compound	symmetry	case	theory	cell volume per atom [Å3/atom]	expt.
trigonal Y2TeS2	P-3m1	spin-restricted	r2SCAN+rVV10	26.3	-
orthorhombic Hf23PtN12	Pmm2	-	DFT (r2SCAN)	15.3	-
monoclinic Sm2GeO8B2	C2/c	-	DFT (r2SCAN)	11.9	Sm2GeO8B2 (Pbcn): volume = 10.91 Å³/atom (293 K, diffraction)
monoclinic MnSr2Cl6	P21/c	-	r2SCAN+U+rVV10	25.1	-
RbGdW2O8	C2/c	-	r2SCAN+U	13.6	volume = 13.53 Å³/atom (293 K, diffraction)
Sb2S3	P21/c	-	r2SCAN+rVV10	26.1	Sb2S3 (Pnma): volume = 24.38 Å³/atom (293 K, diffraction)
rhombohedral WTe7S16	R-3m	-	HSE06+D3	22.9	-
monoclinic Al4Tc	Cm	-	DFT (r2SCAN)	15.1	-
monoclinic Te2O5	P21	-	r2SCAN+rVV10	13.8	volume = 13.85 Å³/atom (diffraction)
HoAgTe2	P-421m	-	hybrid DFT (HSE06)	29.5	-
triclinic CdAg2GeTeSe3	P1	-	r2SCAN+rVV10	27.0	-
tetragonal Pd2BaGeAs	I4mm	-	DFT (r2SCAN)	21.5	-
rhombohedral AlBiO3	R3c	-	r2SCAN+rVV10	11.0	-
orthorhombic Mo5V	Cmmm	-	DFT (LDA)	14.6	-
monoclinic V3Ta2C4	C2/m	-	DFT (r2SCAN)	10.6	-
A7 Sb	-	spin-restricted	DFT (r2SCAN)	31.6	Sb (R-3m): volume = 30.14 Å³/atom (diffraction)
MnNi3Ge2	P63/mmc	-	DFT (r2SCAN)	12.4	-
monoclinic Cd2Ba3As4	C2/m	-	DFT (r2SCAN)	30.0	volume = 29.56 Å³/atom (296 K, diffraction)
monoclinic RhSe2Cl7	P21/c	-	r2SCAN+rVV10	26.1	-
orthorhombic WSn7O16	Immm	-	r2SCANh	11.9	-
monoclinic HgC4N2H14Br4	P21/c	-	r2SCAN+D4	12.2	-
orthorhombic SnIn4Te7	Pmn21	-	r2SCAN+rVV10	37.9	-
tetragonal Al7Ga8ZnAg16Te32	I-4	-	r2SCAN+rVV10	30.2	-
Sr6CdZr(BO3)6	R-3	-	DFT (r2SCAN)	12.6	-
orthorhombic ZnSr2P2	Ibam	-	DFT (r2SCAN)	25.1	-
Fe2Si3	P-3m1	-	DFT-PBEsol	11.6	-
tetragonal In4GeAs2Te	I-42m	-	r2SCAN+rVV10	30.1	-
Hf5FeSb2	I4/mcm	-	DFT (r2SCAN)	20.5	-
hexagonal Pb3La10Sb3	P-62m	-	r2SCAN+rVV10	33.8	-
monoclinic Ge3Se4	C2/m	-	r2SCAN+rVV10	22.6	-
monoclinic In11MgBa	C2/m	-	r2SCAN+rVV10	27.0	-
triclinic Cs8Mg3Hg(SeO4)8·24H2O	P-1	-	DFT (r2SCAN)	12.5	-